Computed values

HSE run on Ag7Al [Pmmm] finished: calculated band gap = 0.00 eV
r²SCAN run on D03-ordered triiron aluminide, -3.6% uniaxial strain along [111], other dimensions held finished: calculated band gap = 0.00 eV; vs measured: unstrained Fe3Al (Fm-3m): band gap = 0 eV (metallic, no gap)
HSE run on herzenbergite (tin monosulfide), +0.8% biaxial strain in the (001) plane finished: calculated band gap = 1.51 eV; vs measured: unstrained SnS (orthorhombic, Pnma): band gap = 1.07 eV (ceramic)
OFR2 run on MnFe2Ni [P4/mmm], +1.6% biaxial strain in the (001) plane, other dimensions held (remark: doubtful) finished: calculated band gap = 0.00 eV